{"formula": "NaHTeO₃", "sg": "P1̄", "xc": "HSE06, of the electrons alone, at long wavelengths", "birefringence": 0.105, "refractive index n": 1.607}
{"formula": "BiZnK", "sg": "P6₃/mmc", "xc": "r²SCAN+rVV10", "cell volume per atom [Å3/atom]": 33}
{"formula": "PbClF", "sg": "F4̄3m", "xc": "GGA-PBEsol", "ΔEf [eV per atom]": -1.6, "experiment": "PbClF (P4/nmm): formation enthalpy = -534.7 kJ/mol, or -1.847 eV/atom (298 K)"}
{"formula": "Ge₂OF₂", "sg": "P1̄", "xc": "r²SCAN+rVV10", "cell volume per atom [Å3/atom]": 16}
{"formula": "anatase TiO₂", "case": "start: r²SCAN", "xc": "G0W0@r²SCAN", "minimum direct band gap Eg (G0W0 on r2SCAN) [eV]": 4.03, "r2SCAN-based G0W0 direct–fundamental gap difference [eV]": 0.36, "experiment": "smallest direct gap = 3.98 eV (anatase, experiment quoted from earlier work)"}
{"formula": "AuTlO₂", "sg": "Cmcm", "xc": "r²SCAN", "total magnetic moment per atom [μB per atom]": 0.0}
{"formula": "NaYCr2O8", "sg": "I-4m2", "xc": "r²SCAN", "ΔEf [eV per atom]": -2.4}
{"formula": "Mo2ReAlSi5", "sg": "I4mm", "xc": "r²SCAN", "calculated density [g/cc]": 7.51, "E_hull (compound itself excluded from the hull) [meV/atom]": 12, "cohesive energy [eV per atom]": 5.56, "Fermi-level density of states [per eV per atom]": 0.06}
{"formula": "Co₃Mn₂B₄", "sg": "Immm", "xc": "a learned potential, quasi-harmonic to first order, on a structure that the potential relaxed and DFT didn't", "αL (directional avg., 300 K, ML potential) [ppm/K]": 8.3, "linear thermal expansivity α averaged over 300–1000 K with a machine-learned force field [ppm/K]": 9.9, "mean Grüneisen constant at room temperature using a machine-learned force field": 1.27, "thermal pressure coefficient at room temperature from a machine-learning potential [MPa/K]": 4.48, "MLIP-predicted coefficient of thermal expansion αa at room temperature [ppm/K]": 4.3, "b-axis CTE at room temperature (ML potential) [ppm/K]": 9.2}
{"formula": "CuLi₂Si₂", "sg": "I4₁/amd", "xc": "r²SCAN", "minimum eigenvalue of the electron-phonon resistivity tensor ρe-ph at room temperature [uOhm cm]": 10.25, "electrical resistivity anisotropy ratio (max/min)": 1.52, "ρph(77 K) from Ziman's formula with r2SCAN [uOhm cm]": 0.94, "r2SCAN phonon-limited TCR at room temperature [% per K]": 0.42, "r2SCAN Drude scattering time τ at room temperature [fs]": 16.2, "Drude plasma frequency calculated with r2SCAN [eV]": 5.11}
{"formula": "cubic Sc₂O₃", "sg": "Ia3̄", "case": "gap: HSE06, wavelength: 589, thickness: 500", "xc": "an independent-particle absorption spectrum (r²SCAN+rVV10, shifted to HSE06's gap)", "computed offset of the absorption edge above Eg [eV]": 0.57, "refractive index at 589 nm": 2.02, "birefringence at a wavelength of 589 nm": 0.000, "experiment": "refractive index = 1.9943 (cubic, at 589 nm)"}
{"formula": "SrN₂O₆", "sg": "Pa3̄", "xc": "r²SCAN+rVV10", "cell volume per atom [Å3/atom]": 13, "experiment": "volume = 13.29 Å³/atom (173 K, diffraction)"}
{"formula": "Bi₂Se₃", "sg": "C2/m", "xc": "r²SCAN+rVV10", "calculated density [g/cc]": 7.15, "E_hull (compound itself excluded from the hull) [meV/atom]": 38, "cohesive energy [eV per atom]": 3.04, "experiment": "Bi2Se3 (R-3m): cohesive energy = 2.62 eV per atom (heats of formation); Bi2Se3 (tetradymite, R-3m): density = 7.51 g/cm³"}
{"formula": "scheelite-type WPbO₄", "sg": "I4₁/a", "xc": "r²SCAN", "calculated density [g/cc]": 8.36, "cohesive energy [eV per atom]": 5.78, "experiment": "density = 8.12 g/cm³ (stolzite)"}
{"formula": "Ba2Sn2TeS3", "sg": "P1", "xc": "r²SCAN", "computed Eg^dir [eV]": 1.11}
{"formula": "AlPt₂", "sg": "Pnma", "xc": "r²SCAN+rVV10", "α_sol (flat surface) [%]": 40, "plasmonic figure of merit −ε′/ε″ at 633 nm": 0.17, "optical reflectance for 633 nm light [%]": 60, "light transmittance τv of a layer of thickness 10 nm under daylight illumination [%]": 23, "absolute reflectance anisotropy between polarizations at 633 nm [points]": 14, "⟨ε2^inter⟩ (λ = 800–2500 nm)": 38.5}
{"formula": "K₂MgC₂O₆", "sg": "R3̄m", "xc": "r²SCAN", "computed Eg^dir [eV]": 4.90}
{"formula": "PdTi₃C₂", "sg": "P6₃/mmc", "xc": "r²SCAN", "ΔEf [eV per atom]": -0.9}
{"formula": "ordered K₀.₅Li₀.₅CdBi", "sg": "P3̄m1", "xc": "r²SCAN", "ΔEf [eV per atom]": -0.4}
{"formula": "NaSbO₂", "sg": "C2/c", "xc": "evGW0 from r²SCAN", "minimum direct band gap (evGW0) [eV]": 3.31}
{"formula": "In₂CdTe₃Se", "sg": "P1", "xc": "r²SCAN+rVV10", "cell volume per atom [Å3/atom]": 34}
{"formula": "Nb₂PI₂", "sg": "P3̄m1", "xc": "r²SCAN+rVV10", "total magnetic moment per atom [μB per atom]": 0.0}
{"formula": "MoTl₂O₄", "sg": "C2", "case": "gap: HSE06", "xc": "the Bethe-Salpeter equation (on r²SCAN's bands)", "Eb^BSE (lowest singlet exciton) [eV]": 0.644, "splitting between the lowest singlet and the lowest bright exciton [meV]": 49, "offset above S1 of the lowest singlet exciton that is not optically dark [meV]": 0.000, "total oscillator strength of the lowest bright exciton [per nm³]": 2.19, "polarization-maximized oscillator strength of the lowest bright excitonic transition [per nm³]": 6.6, "singlet–triplet energy gap ΔEST [meV]": 247.9}
{"formula": "TlK₂Te₆", "sg": "Imm2", "xc": "r²SCAN+rVV10, from the optical spectrum", "Drude plasma energy ħω_p [eV]": 3.96}